Simulation summary

Y₃ScIn₂N₆ (yttrium scandium indium nitride) in Pmmm, V_In× center, 24-atom host supercell, chemical potentials taken from the elemental phases by DFT-LDA (remark: doubtful: it includes the strain energy of another functional's geometry) → ΔE_f 4.23 eV
ordered Mg₀.₅Zn₀.₅Ge₀.₅Si₀.₅N₂ in P1 by r²SCAN → Mg–neighbour distance averaged over the 4 closest atoms 2.075 angstrom
Ti₂Fe₄SnC (titanium iron tin carbide) in P4/mmm by DFT-LDA → theoretical VBM–CBM gap 0.00 eV
Ge1 Ni1 Pd1 Si1(100) surface in Pmn2₁, film thickness 10.0 Å by GGA-PBEsol (remark: doubtful: it includes the strain energy of another functional's geometry) → surface energy γ 1.49 J/m^2
ordered In₀.₅Al₀.₅P(110) surface in Pmc2₁, film thickness 10.4 Å by HSE03 → theoretical lowest direct band-gap energy E_dir 2.102 eV; vs experimental value: In0.5Al0.5P (alloy, F-43m): smallest direct gap = 2.61 eV (film, 6e+17 carriers per cm³, p-type cladding layer in laser structure, photoreflectance)
intermetallic CoNiAl₂(100) surface in Pmma, film thickness 8.1 Å by GGA-PBEsol → WF 4.89 eV
Al1 Ga1 Hf1 Mo1 O8 in Cm by GGA-PBEsol → formation energy per atom -2.53 eV per atom
TaVNb₂O₁₀ (tantalum vanadium niobium oxide) in Pm by GGA-PBE → Ta–neighbour distance averaged over the 5 closest atoms 1.937 angstrom, V–neighbour distance averaged over the 5 closest atoms 1.836 angstrom
CuAgIn₂S₄ (copper silver indium sulfide) in Ama2 by GGA-PBEsol → volumetric mass density 4.918 g/cm3, average nearest-neighbor distance 2.340 angstrom, a-axis length 7.937 angstrom, unit cell dimension b 7.913 angstrom, c-axis lattice parameter 11.38 angstrom, Ag–neighbour distance averaged over the 4 closest atoms 2.465 angstrom
ordered Sn₀.₅Ge₀.₅Se₀.₅Te₀.₅ in Pmc2₁, isolated sheet, 2L by DFT-LDA (remark: doubtful) → IP 4.61 eV
AlGaAs2 in P3m1, (11-20) surface, 12.0 Å film by HSE06@PBE → theoretical VBM–CBM gap 1.76 eV
cubic diamond (C), (110) surface, 18.9 Å layer with hydrogen surface passivation by r2SCAN+D3(BJ)-ATM → electron affinity 0.59 eV
rutile MgF₂, V_Mg× center, 24-atom supercell by DFT-LDA (remark: doubtful: the moment doesn't fit the electron count, so bands are partly filled on this k-mesh) → theoretical largest gap near E_F 7.118 eV, theoretical energy of the lowest unoccupied state relative to the highest occupied state 0.000 eV; vs experimental value: undoped MgF2 (P42/mnm): band gap = 12.4 eV (reflectance)
Pb3 Se1 Te2(110) surface in I4/mmm, film thickness 6.3 Å by AM05 → IP 4.39 eV
intermetallic TiTaRu₂(110) surface in P4/mmm, film thickness 6.5 Å by r2SCAN+rVV10 → WF 4.71 eV
ZrO₂ (zirconium oxide), (100)-oriented slab, thickness t ≈ 8 Å by HSE06@PBE → theoretical lowest direct band-gap energy E_dir 5.486 eV
intermetallic Mg₃Lu(111) surface in Pm-3m, film thickness 10.4 Å by GGA-PBE → density of states within about 0.2 eV of the Fermi energy 0.799 states/eV per atom
intermetallic TiNbRu₄Al₂ in R-3m, V_Ti× center, 32-atom host supercell, chemical potentials taken from the elemental phases by r²SCAN → ΔE_f 5.43 eV
intermetallic AuAg₃(11-20) surface in R-3m, film thickness 7.2 Å by BLYP → theoretical VBM–CBM gap 0.00 eV
NaCl-type NaH(001) surface, film thickness 12.0 Å by GGA-PBE → electron affinity 0.87 eV
Mo2CB in R-3m, neutral B vacancy, 28-atom cell by DFT-LDA → density of states within about 0.4 eV of the Fermi energy 0.502 states/eV per atom
ordered AlP₀.₅As₀.₅ in R3m by PBEsol+D3(BJ) → conduction-band effective mass 0.33 m₀
ordered HfGe₀.₅Si₁.₅(100) surface in C2, film thickness 8.8 Å by MACE-MPA-0 (machine-learned potential) → surface energy γ 1.61 J/m^2
metacinnabar (HgS), (110) surface, film thickness 10.4 Å by WC → IP 5.31 eV; vs experimental value: HgS (phase not stated): ionisation energy = 5.9 eV (photoelectric threshold)
ordered Hg₀.₄Zn₀.₆Te₀.₄S₀.₂Se₀.₄ in Cm by GGA-PBE → a-axis length 7.381 angstrom, unit cell dimension b 4.280 angstrom, c-axis lattice parameter 17.87 angstrom, volumetric mass density 6.191 g/cm3, average nearest-neighbor distance 2.542 angstrom, S–neighbour distance averaged over the 4 closest atoms 2.494 angstrom
1T-HfSe₂ by PET-OMAD-S+D3(BJ) (machine-learned potential) → mean atomic volume 22.5 Å³ per atom
ordered Mg₀.₅Zn₀.₅O(110) surface in P4/mmm, film thickness 4.3 Å by PBE0@PBE (remark: doubtful: the step to a band edge, which was taken from another method's bands, may not hold here) → IP 6.41 eV
intermetallic CrFe₂ in P-3m1 by vdW-DF → density of states within about 0.2 eV of the Fermi energy 0.977 states/eV per atom, ⟨v_F⟩ 3.478 10⁵ m/s, spin polarisation of the electronic states near the Fermi level 15.10 %, maximum atom-resolved spin moment 1.953 Bohr magnetons
ordered Ge₀.₂₅Si₀.₇₅ in C2/m, V_Si× center (next to 2 Ge and 2 Si), Ge-rich environment, 32 atoms per supercell by GGA-PBE (remark: doubtful: it includes the strain energy of another functional's geometry) → ΔE_f 3.00 eV
CdHg2Se3 in P3m1, (11-20) surface, 8.7 Å film by HSE → IP 5.93 eV
CsCl-type CsI(110) surface in Pm-3m, film thickness 6.4 Å by r²SCAN → electron affinity 1.00 eV; vs experimental value: CsI (Pm-3m): electron affinity = 0.1 eV
GaSe (gallium selenide) in C2/m, isolated sheet, 1 ML by r2SCAN+D3(BJ) → average nearest-neighbor distance 2.440 angstrom, out-of-plane distance between the outermost atoms 3.207 angstrom, a-axis length 3.759 angstrom, unit cell dimension b 9.783 angstrom